First-principles data

MgSb5 (C2/m); r²SCAN+rVV10; enthalpy of formation 0.00 eV per atom
Ti2CoTe5 (C2/m); r²SCAN+rVV10; mass density 6.40 g cm⁻³; decomposition energy (negative if stable) 19 meV/atom; atomization energy per atom 4.06 eV per atom; DOS at EF 0.23 per eV per atom
Mn3Ti3N (Fd-3m); r2SCAN; mass density 5.93 g cm⁻³; atomization energy per atom 4.74 eV per atom; DOS at EF 0.792 per eV per atom
rhombohedral perovskite cesium germanium bromide; r²SCAN+rVV10; rigidity modulus 10 GPa; E-modulus 24 GPa
Zr3Rh2In3 (P-62m); r2SCAN; rigidity modulus 60 GPa; E-modulus 155 GPa
FeNdC2 (Cc); r2SCAN; enthalpy of formation -0.21 eV per atom
SrSi9 (R-3m); r2SCAN; calculated electronic band gap 0.00 eV
ZrPb2O5 (P21/c); r²SCAN+rVV10; atomic volume 14.8 Å3/atom
CaCo2P2 (P-3m1); r2SCAN; rigidity modulus 61 GPa; E-modulus 156 GPa
berdesinskiite (V2TiO5); r²SCAN+U; atomic volume 10.5 Å3/atom
BaZn4O5 (P1); r2SCAN; mass density 5.70 g cm⁻³; decomposition energy (negative if stable) 49 meV/atom; atomization energy per atom 4.05 eV per atom
ZrNbMn3Si (P-3m1); r2SCAN; enthalpy of formation -0.34 eV per atom
InRhNi4 (P3m1), (01-12) facet; r2SCAN; specific surface energy 1.67 J m-2
MoNb2Ba2KO9 (Cmcm); r2SCAN; rigidity modulus 107 GPa; E-modulus 267 GPa
Ca2OSe (Pmmn); r2SCAN; enthalpy of formation -2.72 eV per atom
Cu2Sr2O5 (Pbam); r2SCAN; bulk modulus B0 125 GPa
VAl2Cd4Li5S12 (Pm); HSE06; calculated minimum direct band gap 2.23 eV
Ru2HfTe6 (Pbca); r²SCAN+rVV10; atomic volume 24.3 Å3/atom
β-gold monoselenide; optB86b-vdW; atomic volume 23.1 Å3/atom [measured: volume = 23.02 Å³/atom (diffraction)]
Ni5TiGe (Amm2); r2SCAN; atomic volume 11.4 Å3/atom
ordered Sn0.7Ge0.3 (P21); r2SCAN; enthalpy of formation 0.04 eV per atom
GaSnSbSe5 (P63mc); r²SCAN+rVV10; mass density 5.63 g cm⁻³; decomposition energy (negative if stable) 101 meV/atom; atomization energy per atom 3.22 eV per atom; DOS at EF 0.49 per eV per atom
zinc silicon nitride (ZnSiN2) (I-42d); r2SCAN; magnetic moment 0.00 Bohr magnetons per atom
Mg4Na (Pbcm); r2SCAN; mass density 1.56 g cm⁻³; atomization energy per atom 1.57 eV per atom; DOS at EF 0.39 per eV per atom